DFT results

orthorhombic CoPt2Cu3 [Pmmm, No. 47] by DFT (r2SCAN) => net magnetic moment μ 0.43 μB/atom
FeCo3B4 [Pmm2] by DFT (LDA) => net magnetic moment μ 0.04 μB/atom
C14H24N2NiO15P4 [C2/c], at 4 GPa by r²SCAN+rVV10 => net magnetic moment μ 0.03 μB/atom
Fe2CoNi2Ir7 [Cmm2] by DFT (r2SCAN) => net magnetic moment μ 0.73 μB/atom
trigonal Fe2Pt7 [P-31m, No. 162], +0.5% uniaxial strain along [0001] by WC => net magnetic moment μ 0.94 μB/atom
tetragonal Mn3Fe3PtCo [P4mm, No. 99], +1.5% biaxial strain in the (001) plane by BEEF-vdW (remark: doubtful) => net magnetic moment μ 0.89 μB/atom
tetragonal chromium(II) oxide (CrO) [P42/mmc, No. 131], -2.4% biaxial strain in the (001) plane by DFT (r2SCAN) => net magnetic moment μ 0.00 μB/atom
monoclinic Ni2Fe [P2/m, No. 10], +5.4% shear strain between [010] and [001] by optPBE-vdW => net magnetic moment μ 1.27 μB/atom; vs measured: unstrained Ni2Fe (alloy, Fm-3m): saturation moment per atom = 1.444 μB (2 K, SQUID)
trigonal Ru3RhCo6 [P3m1, No. 156], +1.5% uniaxial strain along [1-100] by HSEsol (remark: doubtful) => net magnetic moment μ 1.48 μB/atom
orthorhombic Ta4Ru2CoCu [Amm2, No. 38] by DFT (PBEsol) => net magnetic moment μ 0.00 μB/atom
cubic ordered Hf0.5Zr0.5Fe2 [F-43m, No. 216], -2% uniaxial strain along [001] by DFT (LDA) => net magnetic moment μ 0.61 μB/atom
tetragonal SrFe2Se4 [I4/m, No. 87], +0.8% biaxial strain in the (001) plane by DFT (r2SCAN) => net magnetic moment μ 0.86 μB/atom
cubic plutonium dodecaboride (PuB12) [Fm-3m, No. 225], +1% uniaxial strain along [001] by DFT (LDA) => net magnetic moment μ 0.32 μB/atom
cubic CoV [Pm-3m, No. 221] by PBEsol+SOC => net magnetic moment μ 0.91 μB/atom
tetragonal MnFe2Si [P4/mmm, No. 123], spins parallel by DFT (r2SCAN) => net magnetic moment μ 0.75 μB/atom; vs measured: MnFe2Si (Fm-3m): saturation moment per atom = 0.575 μB (saturation magnetization)
anti-ThCr2Si2-type Gd2BiO2, -2% biaxial strain in the (001) plane by DFT (PBEsol) => net magnetic moment μ 2.79 μB/atom
trigonal PdCo6Sn4 [P3m1, No. 156] by GAM => net magnetic moment μ 0.72 μB/atom
trigonal CoPdAu2In [P3m1, No. 156] by DFT (PBEsol) => net magnetic moment μ 0.00 μB/atom
tetragonal Ti3TaRu3Co [P4mm, No. 99] by TM => net magnetic moment μ 0.20 μB/atom
hexagonal Mn4HgGaC2 [P-6m2, No. 187] by DFT (r2SCAN) => net magnetic moment μ 1.28 μB/atom
hexagonal HfFe6Ge6 [P6/mmm, No. 191], -1.6% biaxial strain in the (10-10) plane by BLYP => net magnetic moment μ 0.61 μB/atom
orthorhombic NbMoTi2O8 [C222, No. 21], -3% biaxial strain in the (001) plane by DFT (PBEsol) => net magnetic moment μ 0.20 μB/atom
orthorhombic La3FeAl2O9 [Cmmm, No. 65] by AM05+U => net magnetic moment μ 0.33 μB/atom
AgSnZnMnSe4 [C2], spins up-up-down by DFT (PBEsol) => net magnetic moment μ 0.16 μB/atom